First-principles data

| Formula | Space group | experiment | Functional | Heat of formation [eV atom⁻¹] |
|---|---|---|---|---|
| Pd3P2S8 | P-3m1 | - | LAK | -0.4 |
| Bi4Ge3O12 | I-43d | - | r²SCAN+rVV10, corrected for spin-orbit coupling | -1.5 |
| HoFeO3 | Pnma | formation enthalpy -1364 kJ/mol (298.15 K, solid-state electrochemical cells and DSC) | PBE0 | -2.8 |
| Lu$_{7}$CsS$_{11}$ | Cmce, No. 64 | - | r²SCAN+D4 | -2.3 |